First-principles data

* tungsten molybdenum nitride W3Mo5N8 (space group C2/m): DFT-PBEsol atomic volume 9.8 A^3/atom
* magnesium tin antimonide Mg14SnSb (space group Amm2), (001) plane strained biaxially by +1.2%: PET-MAD-S 1.6 (machine-learned potential) atomic volume 23.2 A^3/atom
* rock-salt RbBr (space group Fm-3m), -1% [001] uniaxial strain: PBE+D3(BJ) orientationally averaged effective hole mass (harmonic average) 1.377 m_0, energy relative to the unstrained structure 0.848 meV atom⁻¹, tension-positive uniaxial stress -0.387 GPa
* zinc-blende CdTe (space group F-43m): Stillinger-Weber (force field) atomic volume 34.0 A^3/atom; vs observed: volume 34.01 Å³/atom (diffraction)
* tin silicide SnSi3 (space group P-4m2), +3% (001) biaxial strain, out-of-plane dimension fixed: DFT-PBE energy relative to the unstrained structure 20.26 meV atom⁻¹, ⟨σ_∥⟩ (tension positive) 4.257 GPa
* hafnium nitride HfN (space group P63mc): RPBE DOS within ~0.2 eV of E_F 0.721 states/eV per atom, average Fermi velocity 3.761 10⁵ m/s
* Zr2Si3C3Sn2 (space group P3m1): DFT (LDA) (remark: doubtful: it includes the strain energy of another functional's geometry) formation energy per atom 0.28 eV per atom
* MgCdSSe (space group P3m1), +3.6% uniaxial strain along [11-20]: GLLB-SC orientationally averaged effective hole mass (harmonic average) 0.573 m_0
* ZrMoN2 (space group P4/mmm): DFT-PBEsol atomic volume 10.8 A^3/atom
* indium telluride InTe (space group P63/mmc): PBE+D3(BJ) volumetric mass density 6.731 g/cm^3, average distance from each atom to its closest neighbor 3.109 angstrom, lattice constant a 4.263 angstrom, lattice parameter c 7.601 angstrom, smallest separation between any indium atom and another atom 3.109 angstrom; vs observed: InTe (tetragonal, I4/mcm): density 6.29 g/cm³
* strontium lead hafnium sulfide SrPbHf2S6 (space group Amm2): MACE-MPA-0 (machine-learned potential) formation energy per atom -1.41 eV per atom
* 8H-SiC (space group P63mc): DFT-PBEsol atomic volume 10.3 A^3/atom; vs observed: volume 10.34 Å³/atom (8-layer polytype, diffraction)
* Zn4TeSe3 (space group P-43m): DFT (LDA) (remark: doubtful) relative permittivity ε_r (electronic contribution, averaged over directions) 9.260, orientationally averaged refractive index in the long-wavelength limit 3.043
* LiSbO2 (space group P3m1): PBE+D3(BJ) lattice constant a 3.841 angstrom, lattice parameter c 4.681 angstrom, volumetric mass density 4.461 g/cm^3, average distance from each atom to its closest neighbor 2.096 angstrom
* CaMgAsI (space group Pmm2), (001) plane strained biaxially by +0.5%: DFT-PBEsol atomic volume 35.9 A^3/atom
* Sn3Ge3N8 (space group Pm): DFT-PBEsol atomic volume 14.2 A^3/atom